Computed values

At the HSE06 with spin–orbit coupling level, RhAsSe (space group P2_13, #198) shows an intrinsic charge-carrier density (ni, 900 K) of 3.9e+16 cm⁻³.
At the r2SCAN+U level, Ba2CoInO5 (space group P21) (at 300 K) shows a median phonon mean free path for heat conduction of 20 nm, a κ-weighted median phonon speed of 2.2 km s⁻¹ and a thermal-conductivity-weighted median phonon lifetime of 9.1 ps.
At the HSE06 with spin–orbit coupling level, electrons as charge carriers in Ca4(CN2)N2 (space group Pnma, #62) shows a S (900 K, doping 1e+18 cm⁻³) of -563 uV/K, a S (900 K, doping 1e+19 cm⁻³) of -366 uV/K, a S (900 K, doping 1e+20 cm⁻³) of -180 uV/K and a S (900 K, doping 1e+21 cm⁻³) of -52 uV/K.
At the DFT (r2SCAN) level, Ca7SnN6 (space group Ibam, #72) (at 300 K) shows a frequency ω at which the normalized cumulative κL reaches 50% of 63 cm⁻¹ and a frequency ω at which the normalized cumulative κL reaches 90% of 210 cm⁻¹.
At the r2SCAN+U level, SrMoO3 (space group P-1) shows a convex hull distance ΔE_hull of 0.0 meV atom⁻¹ and a ρ of 5.99 g/cc. When SrMoO3 (cubic perovskite, Pm-3m) is measured, the density is 6.127 g/cm³ (theoretical density).
According to DFT (r2SCAN), CuGeF6 (space group P-1) has a total magnetic moment per atom of 0.00 μB per atom.
According to DFT (r2SCAN), V2C (space group Pbcn) has a volume of 10.8 Å3/atom. Measurements on it find a volume of 10.99 Å³/atom (diffraction).
At the r2SCAN+U level, ZnVO3 (space group Pnma) (at 300 K) shows a phonon frequency at 50% of cumulative κ_lat (grain size 100 nm) of 108 cm⁻¹ and a phonon frequency at 90% of cumulative κ_lat (grain size 100 nm) of 296 cm⁻¹.
According to DFT (r2SCAN), half-Heusler TiNiGe (space group F-43m, #216) has a highest longitudinal piezoelectric constant e of 0.14 C m⁻², a maximum longitudinal piezoelectric strain constant of 0.7 pC/N, a largest shear piezoelectric strain coefficient of 1.1 pC/N, an absolute hydrostatic piezoelectric constant dh of 0.0 pC/N, a highest longitudinal piezoelectric coefficient g of 2.8 mV m/N and a largest squared electromechanical coupling coefficient for thickness vibration of 0.0 %.
According to DFT (r2SCAN), Ho2CuGe4O12 (space group P-1, #2) has an RMS atomic displacement (Ge, a axis, 298 K) of 0.076 angstrom, a b-axis RMS displacement of Ge at 298 K of 0.076 angstrom, a √⟨u_c²⟩ of Ge at 298 K of 0.077 angstrom, an RMS atomic displacement (O, a axis, 298 K) of 0.104 angstrom, a b-axis RMS displacement of O at 298 K of 0.105 angstrom and a √⟨u_c²⟩ of O at 298 K of 0.099 angstrom.
According to DFT (r2SCAN), Ce3Ni2B2N3 (space group I4/mmm, #139) has a percentage change in lattice constant a for a volume change of 1% of 0.34 and a percent change in lattice parameter c per 1% change in volume of 0.31.
According to DFT (r2SCAN), Mg2HgS3 (space group Fdd2) has an elastic stiffness C11 of 90.4 GPa, an elastic stiffness C12 of 34.5 GPa, an elastic stiffness C13 of 52.3 GPa, an elastic stiffness C22 of 90.6 GPa, an elastic stiffness C23 of 52.2 GPa and an elastic stiffness C33 of 73.5 GPa.